Computed values

Q: What does optB88-vdW give for ordered Zn$_{0.75}$Cd$_{0.25}$S$_{0.75}$Se$_{0.25}$ (space group No. 8)?
A: The volume is 22.6 Å³ per atom.

Task: estimate the non-SCC DFTB (tight binding) result for keatite (silicon dioxide) (space group No. 96).
Answer: volume 13.4 Å³ per atom
Measurements on SiO2 (P43212) find a volume of 13.34 Å³/atom (diffraction).

Task: estimate the MACE-MPA-0+D3(BJ) (machine-learned potential) result for LuYO3 (space group C2/m).
Answer: volume 13.0 Å³ per atom

Q: What does r2SCAN give for Hf4ZrTi2IrSi8 (space group Pm)?
A: The volume is 16.0 Å³ per atom.

Q: What does r2SCAN give for Hf$_{2}$TiC$_{3}$ (space group No. 139)?
A: The volume is 11.8 Å³ per atom.

Q: What does PBEsol give for BaFe$_{2}$OS$_{2}$ (space group No. 59)?
A: The volume is 19.7 Å³ per atom.

Task: estimate the SevenNet-l3i5 (machine-learned potential) result for V$_{4}$Fe$_{4}$BiAs$_{3}$ (space group No. 215).
Answer: volume 15.1 Å³ per atom

Task: estimate the PBEsol result for BiSbSTe$_{2}$ (space group No. 6).
Answer: volume 30.5 Å³ per atom

Q: What does PBE+D3(BJ) give for zinc-blende AlAs (space group F-43m)?
A: The volume is 22.9 Å³ per atom.
In experiments on it, the volume is 22.67 Å³/atom (diffraction).

Task: estimate the PBEsol result for ordered In$_{0.75}$Ga$_{0.25}$Sb (space group No. 215).
Answer: volume 33.1 Å³ per atom

Task: estimate the SevenNet-l3i5 (machine-learned potential) result for Y$_{4}$InCu$_{3}$ (space group No. 229).
Answer: volume 22.9 Å³ per atom

Task: estimate the PBEsol result for fluorite magnesium fluoride.
Answer: volume 10.0 Å³ per atom
As measured, MgF2 (P42/mnm) has a volume of 10.88 Å³/atom (diffraction).

Q: What does PBEsol give for Ta$_{5}$SbAs$_{3}$ (space group No. 8)?
A: The volume is 18.5 Å³ per atom.

Q: What does PBEsol give for TaMo$_{2}$ (space group No. 69)?
A: The volume is 16.0 Å³ per atom.

Task: estimate the SevenNet-0 (machine-learned potential) result for t-hafnia.
Answer: volume 11.3 Å³ per atom
In the lab, HfO2 (P21/c) shows a volume of 11.53 Å³/atom (diffraction).

Q: What does PET-OMat-S (machine-learned potential) give for Pt$_{2}$NiCd (space group No. 12)?
A: The volume is 15.4 Å³ per atom.